Formula, Space group, lab value, Method, Volume [Å³ per atom]
double perovskite Cs2NaFeCl6, -, "volume 27.64 Å³/atom (300 K, diffraction)", r²SCAN0, 28
Sc2Al, "P63/mmc, #194", -, PBEsol, 21
L12 PdAu3, -, -, BEEF-vdW, 18
chalcopyrite MnGeAs2, -, -, PBE+D3, 23